| Crystal | Space group | Theory | Remark | E$_{form}$ [eV per atom] | experiment |
|---|---|---|---|---|---|
| Al2 As3 Ga1 | Pmn2$_{1}$ | PET-OMat-S (machine-learned potential) | - | -0.43 | - |
| Ba4 C3 Ir2 N1 Pt2 | Fmmm | DFT-r2SCAN | doubtful: two programs disagree under PBEsol | -0.38 | - |
| O3-type sodium cobalt oxide | - | DFT-PBEsol | - | -1.37 | - |
| Ag1 As2 Au3 Ba4 P2 | Imm2 | DFT-PBEsol | doubtful: it relaxed to a cell whose proportions differ from the given one's by over 8% | -0.90 | - |
| sodium monosilicide (NaSi) | P3m1 | r2SCAN+D4 | - | 0.02 | - |
| Mg1 Pb4 Se4 Te1 | I4/m | TM | doubtful: it includes the strain energy of another functional's geometry | -0.62 | - |
| B1 Ga4 P5 | R3m | DFT-HSE06 | - | -0.35 | - |
| Au3 Rb1 S2 | P-3m1 | MS1 | - | -0.48 | - |
| Ir1 Pt1 Ru1 Ti1 | Pmmm | DFT-r2SCAN | - | -0.70 | - |
| K1 Li2 Rb1 Te4 Zr1 | P2 | WC | - | -0.98 | - |
| Hf2 Te1 | I4/mmm | DFT-r2SCAN | - | -0.34 | - |
| HfVB2 | Amm2 | rSCAN | doubtful: it includes the strain energy of another functional's geometry | -0.78 | - |
| Al3 Pt2 | R-3m | DFT-r2SCAN | - | -0.68 | Al3 Pt2 (P-3m1): formation enthalpy = -475 kJ/mol, or -0.9846 eV/atom (quoted from the de Boer and Pretorius compilations) |
| ordered Ta$_{1.5}$Nb$_{1.5}$Pt | R32 | DFT-r2SCAN | - | -0.46 | - |
| In1 Li1 Mg1 O3 | Imm2 | RPA@r2SCAN | - | -2.33 | - |
| Hf3Nb5Ru4 | I4/mmm | N12 | - | -0.26 | - |
| C-type lutetium disilicate | - | BLYP | - | -3.36 | - |
| Mo2 Re1 S5 Te1 | Cm | revTPSS | doubtful: it includes the strain energy of another functional's geometry | -0.59 | - |
| RhCo7 | Fm-3m | DFT-PBEsol | - | 0.06 | - |
| HgZn2S3 | R3m | MACE-MPA-0 (machine-learned potential) | - | -0.56 | - |
| Nb5Si | Cmmm | DFT (LDA) | doubtful: it includes the strain energy of another functional's geometry | -0.19 | - |
| Al1 Ga1 Se5 | I-4 | r2SCAN+D3(BJ)-ATM | - | -0.56 | - |
| CsScS2O8 | P-3m1 | r2SCAN+D3(BJ)-ATM | - | -2.26 | CsScS2O8 (phase not stated): formation enthalpy = -2592 kJ/mol |
| TlIn3H4S4 | P1 | HSE06+D3(BJ) | - | -0.37 | - |